Crystal; Symmetry; observed; Functional; Remark; Highest zone-center phonon [cm⁻¹]
211 MAX phase Ta2AlC; -; -; HSE06+D3; without LO-TO splitting; 717
LiNiPO4; Pnma; -; vdW-DF-cx; without LO-TO splitting; 1079
rock salt silver bromide; -; highest zone-centre phonon 79 cm⁻¹ (290 K, far-infrared reflection); PET-MAD, harmonic, on a structure that the potential relaxed and DFT didn't; without LO-TO splitting; 79
perovskite KCoF3; Pm-3m; highest zone-centre phonon 423 cm⁻¹ (at room temperature, by infrared reflectivity, on a single crystal); PBE; without LO-TO splitting; 378